Computed values

TaNbCN [Pmm2], +1% uniaxial strain along [010]
functional: r²SCAN
atomic volume: 11.2 A^3/atom

rocksalt VO [Fm-3m]
functional: GGA-PBE
remark: not the ground state
ρ: 5.785 g cm⁻³
avg. NN distance rNN: 2.126 Å
lattice parameter along the a axis: 4.252 Å
mean distance d_avg of the 6 nearest atoms from the O site: 2.126 Å
measured: density 5.758 g/cm³ (rock-salt, 287 K), a = 4.062 Å (cubic)

hcp La [P63/mmc], +1.6% biaxial strain in the (0001) plane, other dimensions held
functional: r²SCAN
avg. NN distance rNN: 3.746 Å
minimum first-shell distance around La: 3.746 Å
longest La–X distance (X = first-shell neighbor): 3.884 Å

Ba2OTe [P3m1], at 3 GPa
functional: GGA-PBE
calculated electronic band gap: 1.09 eV
measured: Ba2OTe (P4/nmm) at ambient pressure: band gap 2.93 eV (single crystal, optical absorption edge)

ordered WGe0.5Si1.5 [I4_1md]
functional: GGA-PBEsol
calculated electronic band gap: 0.00 eV

ZB InAs
functional: PET-MAD-S 1.6+D3(BJ) (machine-learned potential)
remark: without LO-TO splitting
highest Γ-point phonon frequency: 211 cm^-1
measured: highest zone-centre phonon 216.3 cm⁻¹ (Raman line scan)

MoReSe4 [Cm], -3.6% strain along the [100] axis, no transverse cell relaxation
functional: SCAN
near-Fermi-level density of states (DOS, window half-width ≈ 0.2 eV): 0.397 states/eV per atom

Fe3Pd5 [Pmm2]
functional: MACE-MPA-0 (machine-learned potential)
remark: without LO-TO splitting
highest Γ-point phonon frequency: 233 cm^-1

TaNb2C3 [Cm]
functional: SevenNet-0 (machine-learned potential)
atomic volume: 11.3 A^3/atom

Ge2SSe [Pmn21], +0.8% biaxial strain in the (010) plane
functional: rev-vdW-DF2
remark: doubtful
direction-averaged hole mass mh (harmonic mean): 0.351 m0

K2Te [Fm-3m], +3.6% [001]/[110] shear strain
functional: GGA-PBE
lowest optical phonon frequency at Γ (imaginary shown as negative): 94.66 cm^-1
mean clamped-ion dielectric constant: 3.480
zero-frequency electronic refractive index (directional average): 1.865

Y2ScInN4 [P2/m], biaxially strained by -0.5% in the (010) plane
functional: GGA-PBEsol
longest In–X distance (X = first-shell neighbor): 2.396 Å
strain component in the direction normal to (010): 0.287 %